Simulation summary

| crystal | symmetry | case | theory | remark | result | experimental value |
|---|---|---|---|---|---|---|
| LiBeP | P4/nmm | neutral Be interstitial, 48-atom cell, from the pure elements | vdW-DF | doubtful: it includes the strain energy of another functional's geometry | defect formation energy 4.39 eV | - |
| CoFe2Ni3Pt2 | C2/m | - | r2SCAN+rVV10 | doubtful: it includes the strain energy of another functional's geometry | formation energy from the elements -0.18 eV per atom | - |
| CdHgSSe | R3m | (11-20) surface, 4.2 Å film | DFT-PBE | doubtful: it includes the strain energy of another functional's geometry | γ_surf 0.15 J m⁻² | - |
| Na3As (sodium arsenide) | P6_3/mmc | neutral interstitial hydrogen atom, 24-atom cell | rSCAN | doubtful: the moment doesn't fit the electron count, so bands are partly filled on this k-mesh | net spin magnetic moment per cell 0.788 Bohr magnetons; highest spin moment of any atom 0.058 Bohr magnetons | - |
| WMoO6 | Pmn21 | - | DFT-PBE | doubtful: it includes the strain energy of another functional's geometry | formation energy from the elements -2.02 eV per atom | - |
| HfTiO4 (hafnium titanate) | I-4m2 | vanadium replacing titanium, 1 in 5 | DFT-PBEsol | - | net spin magnetic moment per cell 1 Bohr magnetons; highest spin moment of any atom 0.679 Bohr magnetons | - |
| C2Ge5Si | P3m1 | neutral carbon vacancy defect (site 2 of 2), 32-atom cell | GFN1-xTB (tight binding) | - | electronic density of states near the Fermi level (within about 0.4 eV) 0.210 states/eV per atom | - |
| Ge3Si4 | R3m | phosphorus replacing silicon (site 3 of 8), 12.5% P | DFT-PBEsol | - | unit-cell parameter a 3.929 Å; c-axis lattice parameter 65.64 Å; average bond length at the dopant site (4 nearest neighbors) 2.322 Å; ΔV_atom/V_atom -1.125 % | - |
| AgCuSn | - | thin (001)-oriented layer, about 13 Å thick, with Au for the outermost Sn | DFT-PBEsol | - | computed bandgap 0.00 eV | - |
| AlAs2Ga2Sb | P3m1 | (11-20) facet, 10.4 Å film | DFT-PBE | - | γ_surf 0.51 J m⁻² | - |
| Ge3N8Si2Sn | Pm | neutral native nitrogen interstitial, 28-atom cell, from the pure elements | DFT-PBEsol | - | defect formation energy 3.97 eV | - |
| Bi4Si3O12 (bismuth orthosilicate) | I-43d | neutral silicon vacancy defect, 38-atom cell | DFT-PBE | - | net spin magnetic moment per cell 3.986 Bohr magnetons; highest spin moment of any atom 0.414 Bohr magnetons | - |
| KLiHfN2 | P-4m2 | - | PET-OMat-S (machine-learned potential) | - | maximum phonon frequency at Γ (simulation cell) 748.7 cm^-1 | - |
| L10 NiPt | P4/mmm | (110) surface, 7.7 Å film | LDA (VWN) | doubtful: it includes the strain energy of another functional's geometry | γ_surf 2.61 J m⁻² | - |
| GeSb2Te4 (GST124) | R3m | - | r2SCAN+rVV10 | doubtful: it includes the strain energy of another functional's geometry | formation energy from the elements -0.10 eV per atom | GeSb2Te4 (phase not stated): formation enthalpy -92 kJ/mol |
| Au2P3 | C2/m | neutral interstitial nitrogen atom, 30-atom cell, Au-rich | PBE+D3(BJ) | doubtful: it includes the strain energy of another functional's geometry | defect formation energy 1.66 eV | - |
| gallium antimonide-I | - | (110) facet, 13.0 Å film | DFT-PBEsol | - | electron affinity 4.12 eV | electron affinity 4.06 eV (single crystal, (110) face, photoelectric threshold minus gap) |
| Sn2SSe | R-3m | - | DFT-r2SCAN | - | cell volume per atom 25.9 Å³/atom | - |
| MoN2W | P3m1 | neutral tungsten vacancy defect (site 1 of 2), 32-atom cell | DFT (LDA) | - | average outward displacement of the defect's nearest neighbors 0.031 Å; largest displacement of a host atom 0.179 Å | - |
| NiTe2 (nickel ditelluride) | Pa-3 | cobalt replacing nickel, 1 in 8 | DFT-r2SCAN | doubtful | energy of substitution 0.24 eV | - |
| Zr2TiN3 | I4/mmm | - | DFT-PBE | - | unit-cell parameter a 3.188 Å; c-axis lattice parameter 13.50 Å | - |
| GeNiPt | Pmmn | - | DFT-r2SCAN | - | formation energy from the elements -0.25 eV per atom | - |
| As3Mg6P | R-3m | - | PET-OMAD-S (machine-learned potential) | - | cell volume per atom 22.8 Å³/atom | - |
| Mo7N8W | Pmm2 | phosphorus replacing nitrogen (site 3 of 4), 12.5% P | DFT-r2SCAN | - | unit-cell parameter a 2.883 Å; unit-cell edge length b 11.62 Å; c-axis lattice parameter 5.057 Å; average bond length at the dopant site (6 nearest neighbors) 2.344 Å; ΔV_atom/V_atom 5.790 % | - |
| AsBeGeP | R3m | (11-20) facet, 3.8 Å film | PET-OMat-S (machine-learned potential) | - | γ_surf 0.60 J m⁻² | - |
| In2NP | P3m1 | (11-20) facet, 5.8 Å film | HSE03 | - | electron affinity 4.48 eV | - |
| NbSSe | R3m | atomically thin sheet, 1 layer | optB88-vdW | - | electronic density of states near the Fermi level (within about 0.2 eV) 0.930 states/eV per atom | - |
| AgKNa2O6Ti2 | C2 | - | DFT (LDA) | - | computed bandgap 1.77 eV | - |
| zinc-blende InP | F-43m | - | DFT (LDA) | - | cell volume per atom 24.8 Å³/atom | volume 25.41 Å³/atom (diffraction) |
| AgLiO | P-42m | neutral lithium vacancy defect, 24-atom cell | DFT-PBE | - | average outward displacement of the defect's nearest neighbors 0.736 Å; largest displacement of a host atom 1.193 Å | - |
| Hf3VO8 | Cm | - | SevenNet-0 (machine-learned potential) | - | ΘD (elastic) 350.6 K | - |
| fcc cobalt | - | (111) facet, 4.0 Å film | DFT-PBEsol | - | γ_surf 2.42 J m⁻² | Co (Fm-3m): mean surface energy 1.95 J/m² (solid-vapour, near melting point) |